When monoclinic Mg2CdZnO4 (Pm, No. 6) (-2% isotropic strain within the (001) plane) is calculated with PBE0@PBE, the computed smallest valence-to-conduction band gap at the same k-point is 3.528 eV. When unstrained CrVO4 (Cmcm) is measured, the ordered moment is 2.1 μB (powder, for Cr, 4.2 K, low-resolution neutron diffraction). When orthorhombic chromium vanadate (+0.8% isotropic strain within the (010) plane) is calculated with PBEsol (remark: not the ground state), the hole effective mass (harmonic mean over directions) is 1.751 m_e, the maximum atom-resolved spin moment is 2.676 Bohr magnetons, the E(ε) − E(0) is 0.841 meV per atom and the mean in-plane stress σ∥ (positive = tensile) is 1.709 GPa. We ran PBE+D3(BJ) on trigonal LaAlTe3 (P3m1, No. 156) and found that its bulk modulus is 29 GPa. We ran r²SCAN on stannite-type CuZn2GaS4 (+2% strain along [001], no Poisson relaxation) and found that its hole effective mass (harmonic mean over directions) is 0.558 m_e, its E(ε) − E(0) is 2.628 meV per atom and its uniaxial stress σ (positive in tension) is 2.202 GPa. When orthorhombic CoNi2Cu3 (Pmmm, No. 47) (-1% uniaxial strain parallel to [010]) is calculated with MACE-MPA-0 (machine-learned potential), the average volume per atom is 11 A^3/atom. When cubic Fe3NiSi (P2_13, No. 198) (biaxially strained by +3.6% in the (001) plane, cell otherwise fixed) is calculated with SevenNet-l3i5 (machine-learned potential), the E(ε) − E(0) is 33.96 meV per atom and the mean in-plane stress σ∥ (positive = tensile) is 12.25 GPa. We ran r²SCAN on orthorhombic CdZnGe4O10 (Amm2, No. 38) and found that its me* is 0.24 m_e. When an isolated sheet of GeBiSbSe4 (biaxial strain ε∥ = +1.2%) is calculated with PBEsol, the computed bandgap is 0.0 eV. Measurements on unstrained CsO2 (I4/mmm) find a highest zone-centre phonon of 1137 cm⁻¹ (300 K, Raman). When tetragonal cesium superoxide (-1.2% isotropic strain within the (001) plane) is calculated with r²SCAN (remark: without LO-TO splitting), the ω_max(Γ) is 1192 cm⁻¹. When wurtzite copper iodide (P6_3mc, No. 186) (+1.6% uniaxial strain parallel to [0001]) is calculated with PBE, the E(ε) − E(0) is 1.239 meV per atom and the uniaxial stress σ (positive in tension) is 0.961 GPa. We ran PBE0 on rhombohedral WSTe (R3m, No. 160) (at 1 GPa) and found that its computed smallest valence-to-conduction band gap at the same k-point is 2.653 eV. We ran optB88-vdW on tetragonal K2TaNbO6 (P4mm, No. 99) (+0.75% uniaxial strain parallel to [100]) and found that its me* is 0.41 m_e. We ran PBE on monoclinic AuCuSnBi (P2/m, No. 10) (+1.6% strain along [010], no Poisson relaxation) and found that its average nearest-neighbor distance ⟨dNN⟩ is 2.764 Å, its shortest Au nearest-neighbour distance is 2.676 Å and its distance from gold to the furthest atom in its first coordination sphere is 2.983 Å. When an isolated sheet of vanadium diselenide (VSe2) (same cell size and shape as SnSe2) is calculated with PBE, the computed bandgap is 0.0 eV. When CsCl-type ZnLa is calculated with PBEsol, the bulk modulus is 53 GPa. When monoclinic W2Se3Te (C2/m, No. 12) is calculated with rVV10, the relative energy taking the Imm2 atomic ordering with 36% unlike-species pairs as zero is 0.314 meV per atom. When orthorhombic IrAl (Pnma, No. 62) is calculated with LAK, the N(E) within ~0.2 eV of EF is 0.427 states/eV per atom. Experiment gives LaFeO3 (orthorhombic perovskite, Pnma) a saturation moment per atom of 0.0088 μB (single crystal, in a saturating field, weak ferromagnetic moment of canted antiferromagnet, bulk). We ran revPBE on rhombohedral lanthanum ferrite and found that its net spin moment is 0.0 μB/atom. We ran LDA on trigonal ScGeBi3Se7 (P3m1, No. 156) ([0001]–[11-20] shear strain: +5.4%) (remark: doubtful: this method may have relaxed the cell to another structure than the given one) and found that its E(ε) − E(0) is 4.410 meV per atom and its shear component of the stress tensor is 0.698 GPa. We ran GFN1-xTB (tight binding) on h-BN (P63/mmc) (-1% uniaxial strain along [1-100]) and found that its frequency of the lowest Γ-point optical mode (negative values denote imaginary frequencies) is 18.10 cm⁻¹. In the lab, Ba (Im-3m) shows a C11 of 12.6 GPa (single crystal), a C12 of 8 GPa (single crystal) and a C44 of 10 GPa (bcc). We ran PBE+D3(BJ) on Ba (Im-3m) and found that its N(E) within ~0.2 eV of EF is 1.073 states/eV per atom, its C11 is 8.12 GPa, its C12 is 8.14 GPa and its C44 is 10.27 GPa. We ran LDA on hexagonal hafnium diselenide (HfSe2) (P6_3/mmc, No. 194) and found that its frequency of the lowest Γ-point optical mode (negative values denote imaginary frequencies) is 19.83 cm⁻¹. When rhombohedral Li2GaAlGe2 (R3m, No. 160) is calculated with PBE, the C44 is 41.30 GPa, the VRH Poisson's ratio is 0.173, the speed of sound (longitudinal, polycrystalline) is 5.416 km s⁻¹, the vt (polycrystal) is 3.404 km s⁻¹ and the Debye temperature (elastic) is 422.8 K. We ran PBEsol on orthorhombic BaPbZr2O6 (Amm2, No. 38) (at 9 GPa) and found that its me* is 0.59 m_e. We ran PBEsol on an isolated sheet of bismuth bromide (BiBr3) and found that its computed smallest valence-to-conduction band gap at the same k-point is 3.124 eV. When ZrCoP (F-43m) is calculated with LDA (remark: without LO-TO splitting), the ω_max(Γ) is 311 cm⁻¹. When cubic perovskite SrNbO3 (+2.4% isotropic strain within the (001) plane) is calculated with AM05 (remark: doubtful: it includes the strain energy of another functional's geometry), the E(ε) − E(0) is 30.62 meV per atom. We ran LDA on orthorhombic titanium monosilicide (TiSi) (Cmmm, No. 65) (+3% isotropic strain within the (001) plane) and found that its N(E) within ~0.2 eV of EF is 0.577 states/eV per atom, its E(ε) − E(0) is 16.48 meV per atom and its mean in-plane stress σ∥ (positive = tensile) is 6.106 GPa. Measurements on unstrained Ti3C2Ge (P63/mmc) find a = 3.07, c = 17.76 Å and a density of 5.55 g/cm³ (theoretical density from lattice parameters). When Ti3C2Ge MAX phase (-2.4% isotropic strain within the (0001) plane) is calculated with PBE, the a is 3.022 Å, the c is 18.14 Å, the density ρ is 5.559 g/cc, the average nearest-neighbor distance ⟨dNN⟩ is 2.200 Å, the shortest C nearest-neighbour distance is 2.069 Å and the distance from carbon to the furthest atom in its first coordination sphere is 2.172 Å. When orthorhombic In2VPO8 (Amm2, No. 38) (+1.2% isotropic strain within the (001) plane) is calculated with r²SCAN, the me* is 0.60 m_e. We ran PBEsol on cubic AgWO3 (Pm-3m, No. 221) and found that its formation energy per atom is -1.5 eV atom⁻¹. In the lab, SnO2 (P42/mnm) at ambient pressure shows a volume of 11.92 Å³/atom (diffraction). We ran PET-OMAD-S (machine-learned potential) on rutile SnO2 (P42/mnm) (at 4 GPa) and found that its average volume per atom is 12 A^3/atom.